Simulation summary

| compound | symmetry | system | method | result | experimental value |
|---|---|---|---|---|---|
| lanthanum copper sulfide (LaCu3S3) | R-3 | - | MACE-MPA-0 (machine-learned potential) | c44 26.36 GPa; ν_VRH 0.293; polycrystalline longitudinal elastic wave velocity vl 4.519 km s⁻¹; shear sound speed (polycrystalline) 2.446 km s⁻¹; elastic Debye temperature θD 303.9 K | - |
| Pt | Fm-3m | - | GGA-PBEsol | c44 79.98 GPa; ν_VRH 0.392; polycrystalline longitudinal elastic wave velocity vl 4.197 km s⁻¹; shear sound speed (polycrystalline) 1.769 km s⁻¹; elastic Debye temperature θD 241.4 K | C44 = 76 GPa (fcc), Poisson's ratio = 0.377 (293 K), longitudinal speed of sound = 4.08 km/s (ultrasonic), transverse speed of sound = 1.67 km/s (298 K), Debye temperature = 225 K (average value) |
| Li3Ga intermetallic | Fm-3m | - | GGA-PBEsol | c44 32.89 GPa; ν_VRH 0.240 | - |
| calcium zinc phosphide (Ca2ZnP2) | I4/mmm | - | PET-OMAD-S (machine-learned potential) | c44 3.94 GPa; ν_VRH 0.329 | - |
| NaBiO3 | R3c | on the lattice of NaNbO3 | MACE-MPA-0 (machine-learned potential) | c44 57.00 GPa; ν_VRH 0.355; polycrystalline longitudinal elastic wave velocity vl 5.383 km s⁻¹; shear sound speed (polycrystalline) 2.554 km s⁻¹; elastic Debye temperature θD 367.7 K | - |
| lead lanthanum titanium oxide (PbLa2TiO6) | R-3 | - | SevenNet-l3i5 (machine-learned potential) | c44 30.51 GPa; ν_VRH 0.317; polycrystalline longitudinal elastic wave velocity vl 4.474 km s⁻¹; shear sound speed (polycrystalline) 2.318 km s⁻¹; elastic Debye temperature θD 310.1 K | - |
| gold silver antimonide (Au2AgSb) | P-6m2 | - | SevenNet-l3i5 (machine-learned potential) | c44 7.79 GPa; ν_VRH 0.461; polycrystalline longitudinal elastic wave velocity vl 2.771 km s⁻¹; shear sound speed (polycrystalline) 0.745 km s⁻¹; elastic Debye temperature θD 92.88 K | - |
| WGeSi | I4mm | - | PET-OMat-S (machine-learned potential) | c44 142.2 GPa | - |
| Ga7P3Sb4 | R3m | - | PET-OMat-S (machine-learned potential) | c44 28.69 GPa; ν_VRH 0.250; Vickers hardness (empirical model) 4.793 GPa; polycrystalline longitudinal elastic wave velocity vl 4.417 km s⁻¹; shear sound speed (polycrystalline) 2.551 km s⁻¹; elastic Debye temperature θD 284.7 K | - |
| vanadium cobalt germanide (VCoGe) | P63/mmc | - | MACE-MPA-0 (machine-learned potential) | c44 40.28 GPa; ν_VRH 0.365; polycrystalline longitudinal elastic wave velocity vl 5.634 km s⁻¹; shear sound speed (polycrystalline) 2.601 km s⁻¹; elastic Debye temperature θD 377.2 K | - |
| SnHgCO | R3m | - | GGA-PBE | c44 36.04 GPa; ν_VRH 0.298; polycrystalline longitudinal elastic wave velocity vl 4.350 km s⁻¹; shear sound speed (polycrystalline) 2.332 km s⁻¹; elastic Debye temperature θD 300.4 K | - |
| ThS (thorium monosulphide) | Fm-3m | - | GGA-PBEsol | c44 9.02 GPa; ν_VRH 0.362 | - |
| PdCd3 | Pm-3m | - | GGA-PBE | c44 38.08 GPa; ν_VRH 0.369; polycrystalline longitudinal elastic wave velocity vl 3.448 km s⁻¹; shear sound speed (polycrystalline) 1.569 km s⁻¹; elastic Debye temperature θD 197.0 K | - |
| SiGe | P3m1 | - | Tersoff (force field) | c44 50.14 GPa | - |
| In4AsSb3 | P-4m2 | - | r2SCAN meta-GGA | c44 30.48 GPa; ν_VRH 0.300; Vickers hardness (empirical model) 3.534 GPa; polycrystalline longitudinal elastic wave velocity vl 3.835 km s⁻¹; shear sound speed (polycrystalline) 2.049 km s⁻¹; elastic Debye temperature θD 211.4 K | - |
| SnMg2SiN4 | I-4 | - | SevenNet-0 (machine-learned potential) | c44 111.6 GPa | - |